When a (100)-cut slab of ZrAuCu (~8 Å thick, outermost Au replaced by Pt) is calculated with DFT-PBEsol, the work function is 4.08 eV.
We ran DFT-r2SCAN on the (001) surface of Zr5S2 [C2/c] (6.4 Å film) and found that its work function is 3.49 eV.
When the (001) surface of Ir6NiGa5 [Immm] (6.4 Å film) is calculated with DFT-PBEsol, the work function is 5.20 eV.
We ran DFT-HSE06 on the (100) surface of iridium monosilicide [#14] (film thickness 16.8 Å) and found that its work function is 5.10 eV. As measured, IrSi (Pnma) has a work function of 5.08 eV (photoemission in UHV).
When the (100) surface of CuFeSb [#129] (film thickness 3.8 Å) is calculated with DFT-HSE06, the work function is 4.57 eV.
When the (110) surface of CoNiGe [Pmc21] (10.0 Å film) is calculated with HISS (remark: doubtful), the work function is 4.77 eV.
We ran DFT-PBEsol on the (10$\bar{1}$0) surface of Y$_6$PdBi$_2$ [#189] (film thickness 7.2 Å) and found that its work function is 3.18 eV.
We ran DFT-PBEsol on the (100) surface of Y$_3$Pt [#62] (film thickness 10.5 Å) and found that its work function is 2.69 eV.
When the (010) surface of PdAu2Sn4 [C2/m] (4.2 Å film) is calculated with HSE12s, the work function is 4.72 eV.
When the (100) surface of W$_3$Si$_4$ [#139] (film thickness 4.8 Å) is calculated with DFT-r2SCAN, the work function is 4.64 eV.
When the (100) surface of ScTaGa [#129] (film thickness 9.7 Å) is calculated with DFT-PBEsol, the work function is 3.68 eV.
We ran DFT-r2SCAN on the (100) surface of MgRu$_2$Ge$_2$ [#139] (film thickness 4.2 Å) and found that its work function is 4.55 eV.
We ran DFT-PBEsol on the (010) surface of BaPd$_2$Al [#59] (film thickness 10.4 Å) and found that its work function is 3.67 eV.
When the (101) surface of Ti$_2$Ag [#139] (film thickness 8.4 Å) is calculated with HISS, the work function is 3.36 eV.
When the (100) surface of BaScSi [P4/nmm] (9.5 Å film) is calculated with DFT-PBEsol, the work function is 2.91 eV.
We ran MS-PBEl on the (110) surface of RhPtGe [F-43m] (8.1 Å film) and found that its work function is 4.76 eV.